- H3C–Si–O–Si–OH dimers: Quantum ESPRESSO (PBE, equivalent core) left-atom Si 2p core level shift 1.29 eV, Si 2p core-level shift of the right atom 1.82 eV
- 2H-AuAlO$_{2}$ (P6$_{3}$/mmc, #194): r2SCAN+rVV10 net magnetization 0.00 μB/atom
- NdRhCuGe$_{2}$ (Cmme, #67): DFT-r2SCAN ΔE vs. competing phases 23 meV atom⁻¹, density of states at the Fermi level 0.36 per eV per atom
- barium bromate (Fdd2, #43): DFT-r2SCAN volume per atom 18.1 A^3/atom; vs observed: Ba(BrO3)2 (C2/c): volume 17.99 Å³/atom (diffraction)
- lanthanum oxyiodide (P4/nmm, #129): r2SCAN+D4 formation enthalpy -3.11 eV per atom
- Pt3Ge (I4/mcm): DFT-r2SCAN formation enthalpy -0.31 eV per atom
- SrAuPb (F-43m), (110) surface: DFT-r2SCAN surface formation energy 0.58 J m⁻²
- Sr$_{2}$Cu$_{2}$O$_{5}$ (P4/mmm, #123): DFT-r2SCAN highest magnetic moment on any atom 0.22 μ_B, saturation magnetization 0.07 T, abs((N_↑ − N_↓)/(N_↑ + N_↓)) at E$_{F}$ 49 %, ferromagnetic stabilization energy relative to the lowest competing magnetic order 10.3 meV per magnetic atom
- MgO: MgO with 3 N added, in charge state +1, structure f7b728: our DFT code (PBEsol) E − E$_{start}$ 3.20 eV
- Si: silicon with 1 As and 1 B added, and 1 Si removed, in charge state −1, structure e645d1: our DFT code (PBEsol) E − E$_{start}$ -0.85 eV
- BaC$_{6}$ (0001) surface (P6$_{3}$/mmc, #194): r2SCAN+rVV10 surface formation energy 0.63 J m⁻²
- BaSr$_{3}$CaPt$_{5}$ (010) surface (Cmcm, #63): r2SCAN+rVV10 electron work function 2.12 eV